DFT results

formula & symmetry & system & functional & remark & result & experiment \\
\hline
W2Ti2STe7 & #156 & - & r2SCAN+rVV10 & - & ΔH_f -0.44 eV/atom & - \\
alpha-plumbous oxide & #129 & uniaxially strained by +2% along [100], zero transverse strain & MN15 & - & calculated minimum direct energy gap 4.615 eV & unstrained PbO (P4/nmm): smallest direct gap = 2.84 eV (300 K, optical absorption) \\
Eu2Mn6Co8Ga3 & R-3m & - & PBE+U & - & ΔH_f 0.06 eV/atom & - \\
MgCdGe2O4 & Pmm2 & - & HSE06+D3 & - & calculated minimum direct energy gap 1.138 eV; median energy of optical transitions 4.976 eV & - \\
LiAlC & P63/mmc & - & PBEsol & doubtful & directional harmonic mean hole mass ⟨1/m_h*⟩⁻¹ 0.651 m0 & - \\
LaIr2SnSi & #107 & keeping the LaIr2GeSi lattice & HSE06 & - & calculated VBM–CBM gap 0.00 eV & - \\
CoAg2Ni6Cu6 & #42 & pressurized to 6 GPa & r2SCAN & - & near-Fermi-level density of states (DOS, window half-width ≈ 0.4 eV) 0.696 states/eV per atom; spin polarisation near the Fermi level -57.02 %; largest atomic spin magnetic moment 1.914 μ_B & - \\
Hf4AuIn3 & #139 & - & PET-OMat-S (machine-learned potential) & - & ΔH_f -0.22 eV/atom & - \\
palladium monotelluride & #216 & - & LDA & doubtful & ⟨v_F⟩ 7.194 10⁵ m/s & - \\
Cd3AsCl3 & Pm & - & PBEsol & - & bulk modulus K 16 GPa & - \\
FeCo2Si & P4/mmm & - & r2SCAN & - & near-Fermi-level density of states (DOS, window half-width ≈ 0.2 eV) 0.267 states/eV per atom; ⟨v_F⟩ 5.529 10⁵ m/s; spin polarisation near the Fermi level 19.04 %; largest atomic spin magnetic moment 3.059 μ_B & FeCo2Si (L2_1 full Heusler, Fm-3m): ordered moment = 2.6 μB (for Fe, 300 K, XMCD at L2) \\
PbSnZnTe3 & #107 & - & SevenNet-0 (machine-learned potential) & - & volume per atom 31.6 A^3/atom & - \\
Ta3Cu5 & #123 & biaxially strained by +0.8% in the (001) plane & optB88-vdW & - & calculated VBM–CBM gap 0.00 eV & - \\
caesium nickel bromide & #194 & - & PBEsol & - & largest atomic spin magnetic moment 1.343 μ_B & - \\
Nb2CrFe3 & #194 & +2.4% uniaxial deformation along [0001] & LDA & - & net spin moment 0.24 μB per atom & - \\
UIr3B2 & P6/mmm & +1.5% uniaxial strain along [0001] & r2SCAN & - & net spin moment 0.34 μB per atom & - \\
Fe2Co3PtNi2 & #65 & - & r2SCAN & without LO-TO splitting & highest phonon wavenumber at q = 0 (without LO–TO splitting) 277 cm-1 & - \\
CaMn2Sb2 & #164 & biaxially strained by +2% in the (0001) plane & LDA & not the ground state & net spin moment 1.47 μB per atom & - \\
Hf2GaC & #160 & pressurized to 6 GPa & AM05 & - & ⟨v_F⟩ 5.767 10⁵ m/s & - \\
Ca3NiMnO6 & #167 & biaxially strained by -1.2% in the (11-20) plane & MACE-MPA-0 (machine-learned potential) & not the ground state & volume per atom 11.7 A^3/atom & - \\
WCo2 & #227 & non-spin-polarized & r2SCAN & doubtful: it includes the strain energy of another functional's geometry & energy relative to the ferromagnetically initialized state 118.5 meV per Co atom & - \\
stannite Ag2ZnSiSe4 & - & - & PBEsol & - & volume per atom 23.5 A^3/atom & - \\
C6H4BCl3N2Se & #12 & pressurized to 6 GPa & r2SCAN+D3(BJ) & without LO-TO splitting & highest phonon wavenumber at q = 0 (without LO–TO splitting) 3303 cm-1 & - \\
CaRhAs & #198 & pressurized to 4 GPa & LDA & - & calculated VBM–CBM gap 0.00 eV & - \\
Ti2TaCo & #40 & - & HSE06 & - & calculated VBM–CBM gap 0.00 eV & - \\
Ga6PAs5 & #5 & +1% uniaxial deformation along [100] & DD-RSH-CAM & - & calculated VBM–CBM gap 1.49 eV & - \\
SrPt2PbGe & #129 & - & r2SCAN & - & volume per atom 22.2 A^3/atom & - \\
W8Pt & #139 & - & PET-MAD-S 1.6 (machine-learned potential) & - & elastic stiffness constant C44 131.0 GPa; Poisson's ratio (Hill) 0.311; longitudinal wave velocity of the polycrystalline aggregate 4.556 km s⁻¹; transverse sound velocity v_t of the polycrystalline aggregate 2.386 km s⁻¹; Debye temperature derived from elastic moduli 316.2 K & - \\
vanadium(IV) telluride & #186 & biaxially strained by +2.25% in the (0001) plane & rev-vdW-DF2 & - & spin polarisation near the Fermi level 26.90 %; largest atomic spin magnetic moment 0.988 μ_B; strain-induced change in total energy 4.971 meV atom⁻¹; average in-plane normal stress (+ tensile, − compressive) 1.351 GPa & - \\
CdZn3Se3Te & #44 & - & HSE06 & - & volume per atom 26.0 A^3/atom & - \\
Fe5Ru4Si3 & Imm2 & - & PBEsol & - & volume per atom 11.9 A^3/atom & - \\
WSn2S6 & #12 & keeping the WV2S6 lattice & rev-vdW-DF2 & - & near-Fermi-level density of states (DOS, window half-width ≈ 0.2 eV) 0.515 states/eV per atom & - \\